Compound, Symmetry, System, Functional, Remark, Highest Γ-point phonon frequency [1/cm], expt.
Fe2MnNi, Fm-3m, -, SevenNet-l3i5 (machine-learned potential), without LO-TO splitting, 278, -
Sn6S2OTe3, C2/m, -, PET-MAD-S 1.6 (machine-learned potential), without LO-TO splitting, 163, -
ordered GaSe₀.₇₅S₀.₂₅, "P6₃mc, no. 186", -, MACE-MPA-0+D3(BJ) (machine-learned potential), without LO-TO splitting, 314, "GaSe0.75S0.25 (alloy, P-6m2): highest zone-centre phonon = 324.9 cm⁻¹ (300 K, Raman scattering)"
ordered KBr₀.₅I₀.₅, "P4/mmm, no. 123", -, PET-OMat-S (machine-learned potential), without LO-TO splitting, 120, -
Ti₂TaNbCu₂Al₁₀, "I4/mmm, no. 139", -, DFT (PBEsol), without LO-TO splitting, 384, -
C3S8, P-1, at 3 GPa, r2SCAN+D3(BJ), without LO-TO splitting, 1450, -
Ca₃PtCu, "P2₁/m, no. 11", -, PET-OMAD-S (machine-learned potential), without LO-TO splitting, 234, -
Ac₂SeTeBr₂, "P3̄m1, no. 164", -, SevenNet-l3i5 (machine-learned potential), without LO-TO splitting, 163, -